First-principles data

- cesium platinum germanide Cs2PtGe2 (P-3m1): DFT-PBEsol elastic modulus C11 12.29 GPa, elastic modulus C12 14.72 GPa, elastic modulus C13 2.81 GPa, elastic modulus C33 181.6 GPa, elastic modulus C44 -1.38 GPa
- SnGe2N4 (Imma), under biaxial strain of +1.5% in the (001) plane, other dimensions fixed: DFT-PBE mean nearest-neighbour (NN) spacing 2.003 angstrom, shortest bond length from Sn to its first coordination sphere 2.165 angstrom, maximum distance from Sn to its first-shell neighbors 2.171 angstrom
- TiSnS3Se (P3m1): rVV10 elastic modulus C44 7.76 GPa
- SiC (P63/mmc), at the lattice parameters of GeC: DFT (LDA) electron band mass 0.12 m₀; vs observed: unstrained SiC (α, P63mc): electron mass 0.6 m_e (averaged effective mass)
- Li4NBr (P-43m): revPBE lowest ω_opt(Γ) (< 0 if imaginary) 103.8 1/cm
- cubic BaTiO3 (Pm-3m), +2.4% biaxial strain in the (111) plane: DFT-PBE volume 13.6 Å³/atom; vs observed: unstrained BaTiO3 (Pm-3m): volume 12.86 Å³/atom (diffraction)
- PdPtSbSn (P3m1): DFT (LDA) (remark: doubtful: it includes the strain energy of another functional's geometry) ΔEf -0.52 eV per atom
- SnSiO4 (Cmmm), -3% biaxial strain in the (001) plane, other dimensions held: PW91 calculated direct band gap 2.807 eV